According to DFT-PBEsol, orthorhombic W₂C has a lattice constant a of 4.709 Å, a lattice constant b of 6.048 Å and a lattice constant c of 5.183 Å. In experiments on W2C (Pbcn), a = 4.719, b = 6.017, c = 5.181 Å (single crystal, single-crystal X-ray diffraction, on the paper's own axes).

At the DFT-PBEsol level, Pb substituting for In (next to 4 Sb) in In2Ga4AsSb5 in Pm (1 in 4) shows a lattice constant a of 7.585 Å, a lattice constant b of 4.396 Å, a lattice constant c of 10.80 Å, a mean distance from the doped site to its 4 nearest neighbours of 2.876 Å and a change in volume per atom of 1.621 %.

According to DFT-r2SCAN, AlAs has a lattice constant a of 5.676 Å, a density of 3.700 g/cm³, a mean distance to the nearest neighbour of 2.458 Å and a shortest distance between two atoms of 2.458 Å. Experimentally, it has a = 5.661 Å (zincblende, 298 K) and a density of 3.76 g/cm³ (zincblende, calculated from lattice parameter).

According to DFT-PBEsol, In₃Al₂NAs₄ in Cm has a lattice constant a of 6.980 Å, a lattice constant b of 4.028 Å and a lattice constant c of 16.77 Å.

At the DFT-PBEsol level, In₂NAs in R3m shows a lattice constant a of 3.861 Å and a lattice constant c of 19.78 Å.

At the DFT-r2SCAN level, C substituting for N in rock-salt ZrN in Fm-3m (25% C) shows a lattice constant a of 4.618 Å, a mean distance from the doped site to its 6 nearest neighbours of 2.309 Å and a change in volume per atom of 2.019 %.

At the DFT-PBEsol level, the Ge_Al defect (site 5 of 8) in Al₄P₃As in Pm (4.17% Ge) shows a lattice constant a of 9.549 Å, a lattice constant b of 3.923 Å, a lattice constant c of 9.559 Å, a mean distance from the doped site to its 4 nearest neighbours of 2.418 Å and a change in volume per atom of -0.061 %.

According to DFT-PBE, LiZnN in F4̄3m has a lattice constant a of 4.926 Å, a density of 4.797 g/cm³, a mean distance to the nearest neighbour of 2.133 Å and a shortest distance between two atoms of 2.133 Å. Measurements on it find a = 4.877 Å (C1_b, ordered) and a density of 4.61 g/cm³ (antifluorite type).

According to DFT-PBEsol, the N_O defect (next to 3 Cd and 1 Zn) in CdZnO₂ in P3m1 (under -2.4% of biaxial strain in the (0001) plane (on the ordered crystal's own axes), 12.5% N) has a lattice constant a of 3.292 Å, a lattice constant c of 5.786 Å, a mean distance from the doped site to its 4 nearest neighbours of 2.085 Å and a change in volume per atom of 0.490 %.

At the DFT-r2SCAN level, SnS₂ in Fd3̄m shows a lattice constant a of 10.43 Å, a density of 4.279 g/cm³, a mean distance to the nearest neighbour of 2.577 Å and a shortest distance between two atoms of 2.577 Å. In experiments on SnS2 (α), the density is 4.5 g/cm³.

According to DFT-PBEsol, the Sb_Ge defect (6-fold site) in Ge₃Si₃N₈ in R3̄m (1 in 6) has a lattice constant a of 5.668 Å, a lattice constant c of 14.25 Å, a mean distance from the doped site to its 6 nearest neighbours of 2.083 Å and a change in volume per atom of 3.999 %.

At the DFT-r2SCAN level, InGaPAs in R3m shows a lattice constant a of 4.088 Å and a lattice constant c of 40.24 Å.

At the DFT (LDA) level, MgCd₂Zn₃O₆ in P3m1 shows a lattice constant a of 3.283 Å and a lattice constant c of 16.31 Å.

According to DFT-PBEsol, TiIrSi2 in Pmc21 has a lattice constant a of 3.824 Å, a lattice constant b of 4.642 Å, a lattice constant c of 6.282 Å, a density of 8.824 g/cm³, a mean distance to the nearest neighbour of 2.393 Å and a shortest distance between two atoms of 2.388 Å.

According to DFT-r2SCAN, ZrGeTe₄ in Cmc2₁ has a lattice constant a of 4.034 Å, a lattice constant b of 16.77 Å and a lattice constant c of 11.15 Å. When it is measured, a = 3.986, b = 15.95, c = 11.021 Å (orthorhombic layered, single crystal XRD, on the paper's own axes).

At the DFT-PBEsol level, the Al_Si defect in SiGe₃O₈ in C2 (1 in 4) shows a lattice constant a of 7.121 Å, a lattice constant b of 7.107 Å, a lattice constant c of 7.089 Å, a mean distance from the doped site to its 4 nearest neighbours of 1.745 Å and a change in volume per atom of 1.446 %.

At the DFT-PBEsol level, Ru₃Co₂NiAl₆ in P3̄m1 shows a lattice constant a of 4.113 Å, a lattice constant c of 10.07 Å, a density of 7.219 g/cm³, a mean distance to the nearest neighbour of 2.495 Å and a shortest distance between two atoms of 2.476 Å.

At the DFT-PBE level, LaGeSi in I4̄m2 shows a lattice constant a of 4.288 Å, a lattice constant c of 15.07 Å, a density of 5.742 g/cm³, a mean distance to the nearest neighbour of 2.714 Å and a shortest distance between two atoms of 2.371 Å.

At the DFT-PBE level, NiWO4 in P2/c shows a lattice constant a of 4.615 Å, a lattice constant b of 5.713 Å, a lattice constant c of 4.964 Å, a density of 7.779 g/cm³, a mean distance to the nearest neighbour of 1.897 Å and a β of the conventional cell of 90.11 °. When it is measured, a = 4.599, c = 4.907 Å (monoclinic wolframite, diffraction, on the paper's own axes).

According to DFT-PBEsol, SnGeSeTe in R3m has a lattice constant a of 4.180 Å, a lattice constant c of 20.91 Å, a density of 6.265 g/cm³, a mean distance to the nearest neighbour of 2.852 Å and a shortest distance between two atoms of 2.851 Å.

According to DFT-PBE, LiBGeO4 in I-4 has a lattice constant a of 4.552 Å, a lattice constant c of 6.990 Å, a density of 3.540 g/cm³, a mean distance to the nearest neighbour of 1.602 Å and a shortest distance between two atoms of 1.484 Å. As measured, it has a = 4.502, c = 6.901 Å (single crystal, single-crystal XRD).

According to DFT-PBEsol, the Nb_W defect (site 1 of 3) in W₃MoO₁₂ in P4 (1 in 6) has a lattice constant a of 5.336 Å, a lattice constant c of 7.913 Å, a mean distance from the doped site to its 5 nearest neighbours of 1.930 Å and a change in volume per atom of 4.550 %.

According to DFT-PBE, a (010) thin film of HfZrSi₂ (about 11 Å thick (on the ordered crystal's own axes)) has a lattice constant a of 3.798 Å, a lattice constant b of 6.958 Å, a mean distance to the nearest neighbour of 2.574 Å and a height between the outermost atoms of 9.513 Å.

At the DFT-PBE level, In3Al3P5As in P1 shows a lattice constant a of 4.067 Å, a lattice constant b of 7.054 Å, a lattice constant c of 10.78 Å, a density of 3.799 g/cm³, a mean distance to the nearest neighbour of 2.441 Å and a mean distance from Al to its 4 nearest neighbours of 2.414 Å.

At the DFT-PBEsol level, Co₃Cu₃Sn₂ in Pmm2 shows a lattice constant a of 4.239 Å, a lattice constant b of 5.316 Å, a lattice constant c of 4.594 Å, a density of 9.700 g/cm³, a mean distance to the nearest neighbour of 2.531 Å and a mean distance from Cu to its 12 nearest neighbours of 2.636 Å.

According to DFT-PBEsol, Ga substituting for Si (next to 4 C) in SiC in Amm2 (under +3% of biaxial strain in the (001) plane (on the ordered crystal's own axes), 1 in 16) has a lattice constant a of 3.180 Å, a lattice constant b of 6.475 Å, a lattice constant c of 8.879 Å, a mean distance from the doped site to its 4 nearest neighbours of 2.112 Å and a change in volume per atom of 0.838 %.

According to DFT-PBEsol, the Al_Zn defect (site 2 of 2) in MgZn₂O₃ in Imm2 (under +1% of biaxial strain in the (100) plane ({110} on the underlying cubic axes), 10% Al) has a lattice constant a of 3.211 Å, a lattice constant b of 3.274 Å, a lattice constant c of 13.66 Å, a mean distance from the doped site to its 4 nearest neighbours of 1.805 Å and a change in volume per atom of -0.047 %.

According to DFT-PBE, the In_Si defect (next to 1 Nb, 5 Si, 1 Ta and 3 Ti) in TaNbTiSi₆ in P2 (1 in 24) has a lattice constant a of 4.799 Å, a lattice constant b of 6.648 Å, a lattice constant c of 4.817 Å, a mean distance from the doped site to its 10 nearest neighbours of 2.787 Å and a change in volume per atom of 1.875 %.

At the DFT-PBE level, ZrNbCN in P4/mmm shows a lattice constant a of 3.237 Å, a lattice constant c of 4.507 Å, a density of 7.390 g/cm³, a mean distance to the nearest neighbour of 2.253 Å and a shortest distance between two atoms of 2.253 Å.

According to DFT-r2SCAN, MoAlB in C2/c has a lattice constant a of 3.205 Å, a lattice constant b of 13.97 Å and a lattice constant c of 3.098 Å.

According to DFT-PBEsol, Li₂Fe₂PAs in P4mm has a lattice constant a of 3.702 Å and a lattice constant c of 5.986 Å.

According to DFT-PBEsol, the Ru_Co defect (8-fold site) in Fe₅Co₄Pd in P4/mmm (25% Ru) has a lattice constant a of 2.689 Å, a lattice constant c of 16.05 Å, a mean distance from the doped site to its 8 nearest neighbours of 2.556 Å and a change in volume per atom of 1.582 %.